{"formula": "hexagonal ZnBaBO₃F", "sg": "P6̄", "case": "+3% biaxial strain in the (11-20) plane, other dimensions held", "xc": "HSE06+BSE", "BSE refractive index at 589 nm": 1.793}
{"formula": "tetragonal CuRhAg₂", "sg": "P4mm", "xc": "r2SCAN+SOC", "density of states within about 0.2 eV of the Fermi energy [states/eV per atom]": 0.725, "maximum site-projected spin moment [μB]": 0.656, "magnitude of the largest atomic orbital magnetic moment [μB]": 0.084}
{"formula": "monoclinic VZrSe₂Te₂", "sg": "P2/m", "case": "on the lattice of ZrHfSe2Te2", "xc": "HSE06", "calculated E_gap [eV]": 0.00}
{"formula": "rhombohedral BiAuS₂", "sg": "R3̄m", "case": "-1.5% biaxial strain in the (0001) plane", "xc": "WC", "remark": "without LO-TO splitting", "maximum zone-center phonon frequency (no LO-TO splitting) [cm⁻¹]": 392}
{"formula": "tetragonal PtBaTe", "sg": "I4₁md", "xc": "PET-OMat-S (machine-learned potential)", "remark": "without LO-TO splitting", "maximum zone-center phonon frequency (no LO-TO splitting) [cm⁻¹]": 151}
{"formula": "tetragonal Al₄NAs₂Sb", "sg": "I4̄", "xc": "PET-MAD-S 1.6 (machine-learned potential)", "formation energy per atom [eV atom⁻¹]": -0.54}
{"formula": "triclinic GaAlIn₂B₂N₆", "sg": "P1", "case": "at 3 GPa", "xc": "r2SCAN", "remark": "without LO-TO splitting", "maximum zone-center phonon frequency (no LO-TO splitting) [cm⁻¹]": 1299}
{"formula": "zinc-blende InP", "sg": "F-43m", "case": "+3.6% shear strain between [110] and [001]", "xc": "PET-OMAD-S (machine-learned potential)", "Tr(κ_L)/3 at room temperature [W/m·K]": 54.51, "directionally averaged lattice thermal conductivity at room temperature without isotope scattering [W/m·K]": 54.99, "expt.": "unstrained InP (F-43m): thermal conductivity 67 W/(m K) (298 K)"}
{"formula": "CdHg2Se2Te", "sg": "Cmc21", "xc": "LDA", "remark": "doubtful: it includes the strain energy of another functional's geometry", "formation energy per atom [eV atom⁻¹]": -0.25}
{"formula": "tetragonal Hf₂La₄Ca₂ON", "sg": "I4/mmm", "xc": "r2SCAN", "softest optical mode frequency at q = 0 (negative if unstable) [cm⁻¹]": -26.54}
{"formula": "trigonal Sc₃YC₂S₂", "sg": "P3m1", "xc": "SevenNet-0 (machine-learned potential)", "bulk modulus B_0 [GPa]": 113}
{"formula": "tetragonal V₂ZrHfGe₂", "sg": "I4mm", "xc": "r2SCAN", "cell volume per atom [Å3/atom]": 16.7}
{"formula": "tetragonal GaCaSr₂N₃", "sg": "P4/mmm", "case": "+5.4% shear strain between [110] and [001]", "xc": "LDA", "energy relative to the unstrained structure [meV atom⁻¹]": 5.451, "shear stress [GPa]": 1.870}
{"formula": "trigonal V₂TiS₃Se₃", "sg": "P3m1", "xc": "vdW-DF-cx", "density of states within about 0.2 eV of the Fermi energy [states/eV per atom]": 0.456, "spin polarization near E_F [%]": 12.47, "maximum site-projected spin moment [μB]": 0.873}
{"formula": "orthorhombic AlNi₅", "sg": "Cmmm", "case": "-4.5% uniaxial strain along [001], other dimensions held", "xc": "MACE-MPA-0 (machine-learned potential)", "remark": "without LO-TO splitting", "maximum zone-center phonon frequency (no LO-TO splitting) [cm⁻¹]": 341}
{"formula": "orthorhombic Cr₂MgO₅", "sg": "Cmcm", "xc": "r2SCAN", "unit-cell parameter a [Å]": 3.601, "lattice constant b [Å]": 9.927, "c-axis length [Å]": 11.10, "density ρ [g/cm³]": 3.488, "⟨d_NN⟩ [Å]": 1.788}
{"formula": "tetragonal Cd₄S₂SeTe", "sg": "I4̄2m", "xc": "Stillinger-Weber (force field)", "softest optical mode frequency at q = 0 (negative if unstable) [cm⁻¹]": 103.6}
{"formula": "trigonal InCsTe", "sg": "P3m1", "xc": "SevenNet-0 (machine-learned potential)", "arithmetic mean of the Voigt and Reuss shear moduli [GPa]": 3.80, "E_VRH [GPa]": 9.94, "c11 [GPa]": 11.99, "c12 [GPa]": 5.18, "c13 [GPa]": 6.72, "c33 [GPa]": 18.68}
{"formula": "trigonal VHfWO₆", "sg": "P312", "xc": "HSE06", "remark": "not the ground state; doubtful: it includes the strain energy of another functional's geometry", "formation energy per atom [eV atom⁻¹]": -2.69}
{"formula": "GaAl2N2P", "sg": "P3m1", "xc": "SevenNet-l3i5 (machine-learned potential)", "arithmetic mean of the Voigt and Reuss shear moduli [GPa]": 42.95, "E_VRH [GPa]": 113.7, "c11 [GPa]": 163.3, "c12 [GPa]": 70.74, "c13 [GPa]": 70.26, "c33 [GPa]": 227.8}
{"formula": "Fe3Si", "sg": "Fm-3m", "xc": "AM05", "cell volume per atom [Å3/atom]": 10.5, "expt.": "volume 11.34 Å³/atom (diffraction)"}
{"formula": "orthorhombic GaTiSi", "sg": "Cmcm", "case": "at 3 GPa", "xc": "LDA", "cell volume per atom [Å3/atom]": 14.0}
{"formula": "tetragonal Al₅AgTi", "sg": "P4/mmm", "xc": "PET-OMAD-S (machine-learned potential)", "remark": "doubtful: it relaxed to a cell whose proportions differ from the given one's by over 8%", "cell volume per atom [Å3/atom]": 16.8}
{"formula": "TiFeNiSi2", "sg": "I-4m2", "xc": "PBEsol", "c33 [GPa]": 340.6, "c44 [GPa]": 81.34, "Poisson's ratio (Voigt–Reuss–Hill average)": 0.299, "longitudinal sound speed in the polycrystalline material [km/s]": 7.302, "shear sound speed (polycrystalline) [km/s]": 3.908, "Debye temperature (elastic) [K]": 557.8}